Computed values

formula, space group, method, remark, result, experimental value
hexagonal KF2H, No. 194, PET-MAD-S 1.6 (machine-learned potential), -, formation energy per atom -2.43 eV/atom, "KF2H (I4/mcm): formation enthalpy = -927.8 kJ/mol (298.15 K, evaluated thermochemical table)"
trigonal Sn3As2Se6, No. 147, r2SCAN, -, stiffness matrix element C44 19.93 GPa; frequency of the highest optical mode at Γ in the computed cell 251.6 cm^-1; polycrystalline Poisson's ratio ν (Hill average) 0.339; longitudinal sound speed in the polycrystalline material 2.999 km s⁻¹; v_t (polycrystal) 1.480 km s⁻¹; Θ_D (elastic) 161.8 K, -
tetragonal Al4Pb, No. 87, RPA@r2SCAN, -, formation energy per atom 0.20 eV/atom, -
Zn4PbGeO8, F-43m, PET-MAD-S 1.6 (machine-learned potential), without LO-TO splitting, highest phonon wavenumber at q = 0 (without LO–TO splitting) 712 cm^-1, -